ordered Cd0.25Hg0.25Zn0.5S (Cm, monoclinic) | vdW-DF | formation energy per atom: -0.70 eV per atom
RbKMnF4 (P4/mmm, tetragonal) | PBE+U | formation energy per atom: -3.00 eV per atom
In3PAs2 (Imm2, orthorhombic) | rSCAN (remark: doubtful: it includes the strain energy of another functional's geometry) | formation energy per atom: -0.39 eV per atom
Cu2Bi2Cr2O9 (P21/c, monoclinic) | PBE+U | formation energy per atom: -1.52 eV per atom
GaSn11 (Cm) | PBE+D3(BJ) (remark: doubtful: it includes the strain energy of another functional's geometry) | formation energy per atom: -0.03 eV per atom
aluminium tantalate (AlTaO4) (Cmc21, orthorhombic) | PBE | formation energy per atom: -2.72 eV per atom
CaPbTi2O6 (P4/mmm, tetragonal) | PBE | formation energy per atom: -2.70 eV per atom
WGeO4 (P2/c) | revPBE (remark: doubtful: it includes the strain energy of another functional's geometry) | formation energy per atom: -1.63 eV per atom
WMoS2Se2 (P3m1) | SCAN (remark: doubtful: it includes the strain energy of another functional's geometry) | formation energy per atom: -0.72 eV per atom
GaVTe4 (P-6m2, hexagonal) | LDA (remark: doubtful: it includes the strain energy of another functional's geometry) | formation energy per atom: -0.07 eV per atom
HfSiO4 (I-4m2) | PBEsol (remark: doubtful) | formation energy per atom: -2.94 eV per atom [measured: HfSiO4 (I41/amd): formation enthalpy = -2050 kJ/mol, or -3.542 eV/atom (powder, 298 K, drop solution calorimetry)]
AuNi6Al (P4/mmm, tetragonal) | PBE (remark: doubtful: it includes the strain energy of another functional's geometry) | formation energy per atom: -0.15 eV per atom